Simulation summary

When WMoSe2Te2 (P3m1) (-1% isotropic strain within the (0001) plane) is calculated with r2SCAN+rVV10, the calculated Eg (direct) is 1.403 eV.
When ScAlNb2O8 (C222) (+3.6% isotropic strain within the (010) plane) is calculated with GLLB-SC, the calculated Eg (direct) is 3.990 eV.
We ran GGA-PBEsol on AuAlO3 (C2/c) and found that its calculated Eg (direct) is 1.633 eV.
We ran PBE0 on Sc4InAlN6 (C2/m) (uniaxially strained by -2% along [001]) and found that its calculated Eg (direct) is 2.732 eV.
When InGaP2 (P-4m2) (at the lattice parameters of InGaAs2) is calculated with PBE0, the calculated Eg (direct) is 1.627 eV. Experimentally, unstrained Ga0.5In0.5P (alloy, F-43m) has a band gap of 1.9 eV (298 K, direct, random alloy (disordered Ga/In)).
When Ga3AlO6 (Cm) is calculated with GW (G0W0 from PBEsol), the calculated Eg (direct) is 4.471 eV. As measured, Al0.5Ga1.5O3 (alloy, monoclinic beta, C2/m) has a band gap of 5.15 eV (film, XPS energy loss onset).
When TiO2 (I41/amd) (at the lattice parameters of HfO2) is calculated with PBE0, the calculated Eg (direct) is 4.062 eV. Experimentally, unstrained TiO2 (anatase, I41/amd) has a smallest direct gap of 3.5 eV.
When YZn3PAs2 (P-6m2) is calculated with DFT-LDA, the calculated Eg (direct) is 0.691 eV.
We ran PBE0 on VFeP (F-43m) and found that its calculated Eg (direct) is 2.985 eV.
We ran r²SCAN on Ge13Si3 (P3m1) and found that its calculated Eg (direct) is 0.411 eV.
When ScGe2SbTe5 (P3m1) ((0001) in-plane biaxial strain of +2%, no out-of-plane cell relaxation) is calculated with rev-vdW-DF2, the calculated Eg (direct) is 0.481 eV.
We ran GGA-PBEsol on NbMnCoAl (F-43m) (-0.5% isotropic strain within the (001) plane) (remark: doubtful: the gap is so narrow that the bands may be crossed or inverted) and found that its calculated Eg (direct) is 0.083 eV.
When GeSi7 (R3m) (+1% isotropic strain within the (0001) plane) is calculated with DFT-LDA, the calculated Eg (direct) is 1.010 eV.
We ran HSE on CaC2-type BaO2 (uniaxially strained by +2% along [100]) and found that its calculated Eg (direct) is 3.693 eV.
When chalcopyrite LiGaTe2 (I-42d) is calculated with GW (G0W0 from PBE), the calculated Eg (direct) is 2.723 eV. As measured, it has a band gap of 2.41 eV.
When GeSi3 (P2/m) (-1% uniaxial strain along [100]) is calculated with HSE06@PBE, the calculated Eg (direct) is 0.909 eV.
When rock-salt SnTe is calculated with DFT-LDA (remark: doubtful: the gap is so narrow that the bands may be crossed or inverted), the calculated Eg (direct) is 0.034 eV. As measured, SnTe (Fm-3m) has a band gap of 0.18 eV (rock salt).
When wurtzite AlAs (P63mc) is calculated with HSE, the calculated Eg (direct) is 2.546 eV. In experiments on AlAs (F-43m), the smallest direct gap is 2.9 eV (300 K).
When M'-YTaO4 (under +6.75% shear between [010] and [100]) is calculated with GGA-PBE, the calculated Eg (direct) is 4.311 eV. As measured, unstrained YTaO4 (C2/c) has a band gap of 5.0 eV (transmittance).
When Zn3WN4 (Pmn21) is calculated with PBE0@PBE, the calculated Eg (direct) is 4.866 eV.
When Ag3Cl2Br (P-6m2) (at the lattice parameters of Na3Cl2Br) is calculated with HSE, the calculated Eg (direct) is 2.075 eV.
We ran GW (G0W0 from PBEsol) on NiAs-type MgSe (P63/mmc) and found that its calculated Eg (direct) is 3.632 eV. When MgSe (zinc blende, F-43m) is measured, the band gap is 4.05 eV (300 K).
When SrAl2TiO6 (I-42m) is calculated with HSE03, the calculated Eg (direct) is 2.734 eV.
We ran GW (G0W0 from PBE) on Mg3PAs (Pmm2) (-3% isotropic strain within the (010) plane) and found that its calculated Eg (direct) is 1.582 eV.